{"formula": "tantalum monoboride (TaB)", "sg": "Cmcm", "case": "Cl substituting for B, 25% Cl doping", "xc": "r²SCAN", "unit-cell parameter a [Å]": 3.320, "lattice parameter b [Å]": 9.307, "lattice parameter c [Å]": 3.323, "mean dopant–neighbour distance over the 2 closest atoms [Å]": 2.259, "volumetric strain based on volume per atom [%]": 14.03}
{"formula": "Pt₂BaAs₂", "sg": "I4/mmm", "xc": "r²SCAN", "unit-cell parameter a [Å]": 4.716, "lattice parameter c [Å]": 9.833}
{"formula": "FePdOTe", "sg": "P4/nmm", "xc": "PBEsol", "unit-cell parameter a [Å]": 3.871, "lattice parameter c [Å]": 8.283, "ρ_calc [g/cm³]": 8.183, "⟨d_NN⟩ [Å]": 2.332, "shortest nearest-neighbor distance [Å]": 1.937}
{"formula": "Sc₄Y₂Ge₃O₂", "sg": "I4/mmm", "case": "Si substituting for Ge (9-fold site), 8.33% Si doping", "xc": "r²SCAN", "unit-cell parameter a [Å]": 4.257, "lattice parameter c [Å]": 22.87, "mean dopant–neighbour distance over the 9 closest atoms [Å]": 3.022, "volumetric strain based on volume per atom [%]": -0.122}
{"formula": "ZrCdRbF₇", "sg": "Cmcm", "case": "Hg substituting for Cd, 1 out of 4", "xc": "r²SCAN", "unit-cell parameter a [Å]": 6.841, "lattice parameter b [Å]": 11.11, "lattice parameter c [Å]": 8.577, "mean dopant–neighbour distance over the 7 closest atoms [Å]": 2.320, "volumetric strain based on volume per atom [%]": 1.060}
{"formula": "AgScFr₂Cl₆", "sg": "Fm3̄m", "xc": "HSE06", "unit-cell parameter a [Å]": 10.62, "ρ_calc [g/cm³]": 4.500, "⟨d_NN⟩ [Å]": 2.784, "shortest nearest-neighbor distance [Å]": 2.502}
{"formula": "GaRhSe₃", "case": "Sn substituting for Ga in a sheet, 1 out of 4", "xc": "r²SCAN", "unit-cell parameter a [Å]": 3.780, "lattice parameter b [Å]": 6.449, "z_max − z_min of the atomic positions [Å]": 6.366, "mean dopant–neighbour distance over the 4 closest atoms [Å]": 2.693, "relative change in area per atom [%]": 2.111}
{"formula": "ZnNiHfMg", "sg": "F4̄3m", "case": "Cd substituting for Mg, 1 out of 8", "xc": "r²SCAN", "unit-cell parameter a [Å]": 6.313, "mean dopant–neighbour distance over the 8 closest atoms [Å]": 2.767, "volumetric strain based on volume per atom [%]": 0.115}
{"formula": "Ag₄Mg₂Sr", "case": "(100) surface slab, ≈11-Å-thick layer, indices in the ordered crystal's lattice basis", "xc": "PBEsol", "unit-cell parameter a [Å]": 5.626, "lattice parameter b [Å]": 7.166, "⟨d_NN⟩ [Å]": 2.811, "z_max − z_min of the atomic positions [Å]": 9.713}
{"formula": "γ-CuTi-type AgTi", "case": "Na substituting for Ti, 1 out of 16", "xc": "r²SCAN", "unit-cell parameter a [Å]": 2.892, "lattice parameter c [Å]": 8.292, "mean dopant–neighbour distance over the 12 closest atoms [Å]": 2.929, "volumetric strain based on volume per atom [%]": 1.185}
{"formula": "rhombohedral NiLaO₃", "case": "Pd substituting for Ni, 1 out of 8", "xc": "r²SCAN", "unit-cell parameter a [Å]": 5.471, "lattice parameter c [Å]": 13.13, "mean dopant–neighbour distance over the 6 closest atoms [Å]": 2.024, "volumetric strain based on volume per atom [%]": 1.997}
{"formula": "antiperovskite SnBa₃O", "case": "N substituting for O, 1 out of 8", "xc": "r²SCAN", "unit-cell parameter a [Å]": 5.479, "mean dopant–neighbour distance over the 6 closest atoms [Å]": 2.696, "volumetric strain based on volume per atom [%]": 0.683}
{"formula": "GaFeMn₂N", "sg": "P4/mmm", "case": "vanadium substituting for Mn, 1 out of 12", "xc": "PBEsol", "unit-cell parameter a [Å]": 3.722, "lattice parameter c [Å]": 3.722, "mean dopant–neighbour distance over the 2 closest atoms [Å]": 1.889, "volumetric strain based on volume per atom [%]": 0.894}
{"formula": "VRh5", "sg": "Amm2", "xc": "r²SCAN", "unit-cell parameter a [Å]": 4.287, "lattice parameter b [Å]": 8.104, "lattice parameter c [Å]": 4.678, "ρ_calc [g/cm³]": 11.55, "⟨d_NN⟩ [Å]": 2.649, "avg. distance from V to its 12 NNs [Å]": 2.675}
{"formula": "ZrFe₆Ge₄", "sg": "R3̄m", "xc": "r²SCAN", "remark": "not the ground state", "unit-cell parameter a [Å]": 5.086, "lattice parameter c [Å]": 20.29, "ρ_calc [g/cm³]": 7.854, "⟨d_NN⟩ [Å]": 2.518, "shortest nearest-neighbor distance [Å]": 2.490, "observed": "a = 5.076, c = 20.086 Å (powder X-ray diffraction)"}
{"formula": "PtGaAgO₄", "sg": "Imma", "xc": "r²SCAN", "unit-cell parameter a [Å]": 6.009, "lattice parameter b [Å]": 6.387, "lattice parameter c [Å]": 8.818}